{"compound": "monoclinic hafnium molybdate", "space_group": "C2/c, no. 15", "method": "DFT-r2SCAN", "average volume per atom [Å^3/atom]": 12.9}
{"compound": "P2-type sodium cobalt oxide", "method": "r2SCANh", "calculated band gap [eV]": 3.24}
{"compound": "scandium indium sulfide Sc3InS6", "space_group": "I4_1/amd, no. 141", "method": "r2SCAN+rVV10", "average volume per atom [Å^3/atom]": 22.7}
{"compound": "ZnSrAsF", "space_group": "P4/nmm, no. 129", "method": "DFT-HSE06", "calculated band gap [eV]": 1.51}
{"compound": "D023 hafnium trialuminide", "method": "revTPSS", "volumetric mass density [g/cc]": 6.42, "density of states at the Fermi level [per eV per atom]": 0.29, "experimental value": "density 6.31 g/cm³ (X-ray)"}
{"compound": "copper magnesium indium sulfide Cu2MgIn2S5", "space_group": "C222_1, no. 20", "method": "DFT-r2SCAN", "enthalpy of formation [eV atom⁻¹]": -0.83}
{"compound": "Cs2PtH6", "space_group": "Fm-3m", "method": "DFT-r2SCAN", "shear modulus [GPa]": 5, "modulus of elasticity in tension [GPa]": 14}
{"compound": "Hg3BeS4", "space_group": "I-42m", "method": "DFT-r2SCAN", "enthalpy of formation [eV atom⁻¹]": -0.44}
{"compound": "argyrodite Li6O5PCl", "method": "DFT-r2SCAN", "volumetric mass density [g/cc]": 2.26, "energy relative to competing phases [meV per atom]": 5, "cohesive energy E_c [eV atom⁻¹]": 4.54}
{"compound": "TlOH·H2O", "space_group": "P2_1/c, no. 14", "method": "rev-vdW-DF2", "net magnetization [μB per atom]": 0.00}
{"compound": "Nb2Fe3Co", "space_group": "P63/mmc", "method": "DFT-r2SCAN", "r²SCAN-calculated μ_0M_s [T]": 1.26, "magnetocrystalline anisotropy field from self-consistent r2SCAN calculations [T]": 3.1, "theoretical limit of the maximum energy product (self-consistent r2SCAN) [kJ/m³]": 316, "κ (magnetic hardness, r2SCAN, self-consistent)": 1.12}
{"compound": "In2AlPS3", "space_group": "Cm", "method": "r2SCAN+rVV10", "enthalpy of formation [eV atom⁻¹]": -0.74}
{"compound": "scandium iron silicide ScFe2Si2", "space_group": "I4/mmm, no. 139", "method": "DFT-r2SCAN", "net magnetization [μB per atom]": 0.97}
{"compound": "Mg2CoH5", "space_group": "P4/nmm", "method": "DFT-r2SCAN", "volumetric mass density [g/cc]": 2.95, "energy relative to competing phases [meV per atom]": -59, "cohesive energy E_c [eV atom⁻¹]": 2.77, "experimental value": "density 2.882 g/cm³"}
{"compound": "Hf3SiO8", "space_group": "I-42m, no. 121", "method": "evGW0", "calculated band gap [eV]": 7.18}
{"compound": "intermetallic Sc2OsAu", "space_group": "Fm-3m, no. 225", "method": "DFT-r2SCAN", "bulk modulus [GPa]": 148}
{"compound": "barium lanthanum yttrium oxide BaLa2Y2O7", "space_group": "Cmc2_1, no. 36", "method": "DFT-HSE06", "enthalpy of formation [eV atom⁻¹]": -3.44}
{"compound": "lithium mercury tin telluride Li2HgSnTe4", "space_group": "I-42m, no. 121", "method": "DFT-r2SCAN", "net magnetization [μB per atom]": 0.00}
{"compound": "Ba2La2CoTe2O12", "space_group": "R-3", "method": "DFT-r2SCAN", "maximum local moment m_max [μB]": 2.56, "net magnetization [T]": 0.00, "lowest energy among non-FM spin configurations, referenced to FM [meV per magnetic atom]": -8, "experimental value": "ordered moment 0.63 μB (for Co, 1.6 K, powder neutron diffraction), saturation moment per atom 0.1105 μB (powder, in a saturating field, 1.3 K, pulsed-field magnetisation)"}
{"compound": "iron monouranate", "space_group": "Pca2_1, no. 29", "method": "r2SCAN+U", "net magnetization [μB per atom]": 0.00}
{"compound": "perfluoromethane", "space_group": "C2/c, no. 15", "system": "(11-1) surface", "method": "r2SCAN+D4", "E_surf [J m⁻²]": 0.06}
{"compound": "C14 Zn2Ti", "space_group": "P6_3/mmc, no. 194", "system": "(21-30) surface", "method": "DFT-PBEsol", "E_vac − E_F [eV]": 4.21}
{"compound": "τ-Co21Ta2B6", "method": "DFT-r2SCAN", "net magnetization [μB per atom]": 0.86}
{"compound": "intermetallic TaAu2", "space_group": "P6/mmm, no. 191", "system": "(11-20) surface", "method": "DFT-r2SCAN", "E_vac − E_F [eV]": 5.37}